B2 NiAl [Pm-3m] was studied in DFT-PBEsol, where its a-axis lattice constant equals 2.862 Å. As measured, it has a = 2.865 Å (B2, powder, mechanically alloyed from Ni-40Al-5Nb-5C, coexisting with NbC, probably Ni-rich).

hexagonal Mo5Ge3 [P6_3/mcm] was studied in revPBE+D3, where its a-axis lattice constant equals 7.343 Å and its c equals 5.056 Å.

monoclinic KEuPSe4 [P2_1/m] was studied in hybrid DFT (HSE06), where its a-axis lattice constant equals 6.972 Å, its cell length b equals 7.073 Å, its c equals 9.213 Å and its beta equals 107.03 degrees. In the lab, it shows a = 6.847, b = 6.952, c = 9.044 Å (crystal structure refinement, on the paper's own axes).

Within rev-vdW-DF2, tetragonal GdRh2Si2 [I4/mmm] is found to have an a-axis lattice constant of 4.054 Å and a c of 10.014 Å. Experimentally, it has a = 4.042, c = 9.986 Å (ThCr2Si2-type tetragonal, powder X-ray diffraction).

Within revPBE, D022 tantalum trialuminide is found to have an a-axis lattice constant of 3.877 Å and a c of 8.602 Å. As measured, it has a = 3.842, c = 8.553 Å (D022).

Within optB88-vdW, C15 ScNi2 is found to have an a-axis lattice constant of 6.885 Å. As measured, it has a = 6.926 Å (C15 Cu2Mg type).

covellite cupric sulfide was studied in optB88-vdW, where its a-axis lattice constant equals 3.812 Å and its c equals 16.526 Å. Experimentally, CuS (P63/mmc) has a = 3.794, c = 16.351 Å (covellite).

Within BEEF-vdW, BaSn2S5 [Pccn] is found to have an a-axis lattice constant of 6.779 Å, a cell length b of 10.881 Å and a c of 11.717 Å. When it is measured, a = 6.674, b = 10.607, c = 11.394 Å (293 K, diffraction, on the paper's own axes).